crystal; space group; system; theory; remark; result; lab value
TaNbC2; P4/mmm; -; DFT (PBEsol); -; "cell length a 3.144 Å; lattice constant c 4.444 Å"; -
Ti₃F₆Br₄Cl₂; C2/m, monoclinic; -; optB88-vdW; -; calculated E_g 0.57 eV; -
Ti₅NbC₃N₃; Cm, monoclinic; selenium at the nitrogen position (Se_N) (next to 2 Nb and 4 Ti), 16.7% Se substitution; DFT (r2SCAN); -; "cell length a 10.35 Å; lattice parameter b 3.117 Å; lattice constant c 8.793 Å; average bond length at the dopant site (6 nearest neighbors) 2.448 Å; atomic volume change ΔΩ/Ω_0 6.463 %"; -
tetragonal SrTiO₃; I4/mcm, tetragonal; -; MACE-MPA-0 (machine-learned potential); -; volume 12.2 A^3/atom; volume 11.84 Å³/atom (diffraction)
CdHgTe2; R3m; (11-20) surface, 4.7 Å film; DFT (PBE); -; EA 3.70 eV; -
C15 ZrV₂; Fd3̄m, cubic; titanium at the zirconium position (Ti_Zr), 25% Ti substitution; DFT (r2SCAN); -; density of electronic states g(E) within roughly 0.4 eV on either side of the Fermi level 1.684 states/eV per atom; -
PtSi₄; P4/nbm, tetragonal; neutral antisite silicon on the platinum sublattice (Si_Pt), simulation box of 40 atoms; DFT (PBEsol); -; density of electronic states g(E) within roughly 0.4 eV on either side of the Fermi level 0.360 states/eV per atom; -
B2PN; -; sheet; DFT (PBE); -; ionisation energy 4.90 eV; -
ordered In₀.₅Ga₀.₅S; R3m, rhombohedral; freestanding sheet, 4-layer slab; PBE+D3(BJ); doubtful; reciprocal of the direction-averaged inverse hole effective mass 3.539 mₑ; -
AuBiAsBr; R3m, rhombohedral; freestanding sheet, 3-layer slab; revPBE+D3(BJ); -; density of electronic states g(E) within roughly 0.2 eV on either side of the Fermi level 0.147 states/eV per atom; -
(1 0 0) AgCuIn₄ surface; I422, tetragonal; 10.3-Å-thick slab; vdW-DF-cx; doubtful: it includes the strain energy of another functional's geometry; E_surf 0.83 J/m^2; -
(1 1 0) chalcopyrite CuInTe₂ surface; -; 8.7-Å-thick slab; RPBE; -; E_surf 0.22 J/m^2; -
(0 0 1) scheelite LuVO₄ surface; -; 5.5-Å-thick slab; DFT (PBEsol); -; E_surf 0.74 J/m^2; -
brizziite (NaSbO₃); -; (112̄0) facet, 8.0-Å-thick slab; DFT-LDA; -; calculated E_g 1.80 eV; bulk NaSbO3 (ilmenite, R-3): band gap 3.6 eV
ZnSiTe₃; R3m, rhombohedral; freestanding sheet, 3-layer slab; WC; -; density of electronic states g(E) within roughly 0.2 eV on either side of the Fermi level 0.466 states/eV per atom; -
MgSeO₄; Cmcm, orthorhombic; sulfur at the selenium position (S_Se), 1 out of 6; DFT (PBE); -; "calculated widest band gap in the vicinity of the Fermi level 3.187 eV; calculated energy of the lowest unoccupied state relative to the highest occupied state 3.187 eV"; -
MgMnO₂; C2/m, monoclinic; iron at the manganese position (Fe_Mn), 1 out of 8; DFT (r2SCAN); -; ΔE_sub 1.32 eV; -
Cd₂PI; P3m1, trigonal; -; HSE06@PBE; -; calculated lowest direct bandgap 0.827 eV; -
(0 0 1) Mg₂ZnO₃ surface; Immm, orthorhombic; 13.6-Å-thick slab; PW91; -; ionisation energy 4.10 eV; -
Ge₄H; -; freestanding sheet, outermost H replaced by F; MS2; -; ionisation energy 7.13 eV; -
δ-MoN; P6₃mc, hexagonal; chlorine at the nitrogen position (Cl_N) (site 2 of 2), 1 out of 16; DFT (r2SCAN); -; ΔE_sub 3.73 eV; -
(1 0 0) Cd₂HgF₆ surface; Immm, orthorhombic; 5.8-Å-thick slab; DFT (PBEsol); -; calculated lowest direct bandgap 1.962 eV; -
PbSiGe₂; Pmm2, orthorhombic; gallium at the lead position (Ga_Pb), 1 out of 8; DFT (PBE); -; density of electronic states g(E) within roughly 0.4 eV on either side of the Fermi level 0.149 states/eV per atom; -
(0 1 0) Ta₂O₅ surface; Pmmn, orthorhombic; 19.7-Å-thick slab; HSE06@PBE; -; ionisation energy 6.84 eV; -